Simulation summary

Ba4BiTeSBr (space group I-4m2); HSE06; calculated band gap: 1.09 eV
AlRhF6 (space group R-3); r²SCAN; lattice constant a: 4.851 Å; lattice constant c: 13.09 Å; density: 4.555 g/cm³; mean distance to the nearest neighbour: 1.829 Å; shortest distance from F to its first shell of neighbours: 1.807 Å; longest distance from F to its first shell of neighbours: 1.981 Å
MgCu2SnTe4 (space group I-4); PBEsol; elastic constant C44: 24.59 GPa; Poisson's ratio (Hill average): 0.337; longitudinal speed of sound in a polycrystal: 3.617 km/s; transverse speed of sound in a polycrystal: 1.794 km/s; elastic Debye temperature: 194.5 K
epsilon-In2S3, +0.5% biaxial strain in the (10-10) plane; PET-MAD-S 1.6+D3(BJ) (machine-learned potential); volume: 22.1 Å³ per atom; vs experiment: unstrained In2S3 (R-3c): volume = 21.83 Å³/atom (diffraction)
LiYRhSb (space group F-43m); PET-OMAD-S (machine-learned potential); volume: 17.7 Å³ per atom
Ti2CuAl9 (space group P-3m1); PET-OMat-S (machine-learned potential) (remark: without LO-TO splitting); highest zone-center phonon: 362 cm⁻¹
KLaSe2 (space group R-3m); PBEsol; hole mass (harmonic mean over directions): 0.603 m_e
Zr3ZnN (space group Pm-3m), on the lattice of Ti3ZnN; HISS+SOC; calculated band gap: 0.00 eV
BaRuIn3 (space group Pm-3m); PBEsol; formation energy: -0.28 eV per atom
TaNb2Mo5 (space group I4/mmm); r²SCAN; formation energy: -0.13 eV per atom
AlY4Ga3 (space group P4/mmm); MGGAC; density of states within about 0.2 eV of the Fermi level: 0.324 states/eV per atom
Co2Pt8ZnCd (space group I4/mmm), at 5 GPa; r²SCAN; lattice constant a: 3.883 Å; lattice constant c: 22.94 Å; density: 17.82 g/cm³; mean distance to the nearest neighbour: 2.677 Å; shortest distance from Zn to its first shell of neighbours: 2.746 Å; longest distance from Zn to its first shell of neighbours: 2.752 Å
Ga7P5As2 (space group R3m); GAM; formation energy: -0.33 eV per atom
LiAgSe (space group Cmme); r2SCAN-L; volume: 21.6 Å³ per atom
BeCu2SnTe4 (space group I-4), -2.4% uniaxial strain along [100]; HSE06; calculated band gap: 0.79 eV
Ba3Lu4O9 (space group R3), -1.2% biaxial strain in the (10-10) plane; PBEsol (remark: without LO-TO splitting); highest zone-center phonon: 685 cm⁻¹